DFT results

crystal, space group, theory, theoretical E_gap [eV], expt.
Al3GaN4, "P3m1, trigonal", HSE06@PBE, 4.72, "Al0.75Ga0.25N (alloy, wurtzite, P63mc): band gap = 5.25 eV (film, 300 K, deep-UV photoluminescence)"